When TiNbGe [I4/mmm] is calculated with DFT-PBEsol, the volume is 16.6 Å³ per atom.

When GeLi2Te4Zn [I-42m] is calculated with r2SCAN+SOC, the volume is 29.6 Å³ per atom.

When SSeSn [I41md] (+1.5% uniaxial strain along [110]) is calculated with DFT-PBEsol (remark: without LO-TO splitting), the highest zone-center phonon is 297 cm⁻¹.

When NiSi2 [Fm-3m] (-2.25% biaxial strain in the (110) plane) is calculated with DFT-HSE06, the calculated band gap is 0.00 eV.

When NiV [P4/mmm] is calculated with revTPSS, the volume is 11.4 Å³ per atom.

When Cu3Ta [P4/mmm] is calculated with DFT (LDA), the volume is 12.5 Å³ per atom.

We ran DFT-HSE06 on InPd2Sr [P63/mmc] and found that its volume is 24.0 Å³ per atom.

Measurements on PdSe2 (Pbca) find a volume of 21.20 Å³/atom (diffraction). We ran DFT-r2SCAN on PdSe2 [Pbca] and found that its volume is 20.2 Å³ per atom.

Experimentally, unstrained AlAs (F-43m) has a band gap of 2.17 eV (298 K). When wurtzite AlAs [P63mc] (+2.4% uniaxial strain along [0001]) is calculated with QSGW, the calculated band gap is 2.55 eV.

When As3Ga3InSb [Pm] (on the lattice of InGa3P3Sb) is calculated with DFT-HSE06, the calculated band gap is 0.55 eV.

Measurements on unstrained AuSn (B8_1, P63/mmc) find a band gap of 0 eV (a metal, no gap). We ran MS2 on δ-AuSn [P63/mmc] (-1% uniaxial strain along [0001]) and found that its calculated band gap is 0.00 eV.

When LuO4Ta [P2/c] (+2.4% uniaxial strain along [010]) is calculated with DFT-HSE06, the calculated smallest direct gap is 6.166 eV, the energy relative to the unstrained cell is 1.922 meV/atom and the uniaxial stress, positive in tension is 2.276 GPa.

When Ir2Mg3RhSi3 [P-62m] is calculated with r2SCAN+SOC, the density of states within about 0.2 eV of the Fermi level is 0.415 states/eV per atom.

We ran WC on GaOSc2Zr [P4/mmm] and found that its density of states within about 0.2 eV of the Fermi level is 0.687 states/eV per atom.

We ran DFT-r2SCAN on Sn7Si [R3m] (+0.75% biaxial strain in the (11-20) plane) and found that its density of states within about 0.2 eV of the Fermi level is 0.046 states/eV per atom, its energy relative to the unstrained cell is 1.148 meV/atom and its mean in-plane stress, positive in tension is 0.715 GPa.

We ran DFT-PBEsol on TaPO5 [P4/nmm] and found that its formation energy is -2.63 eV per atom.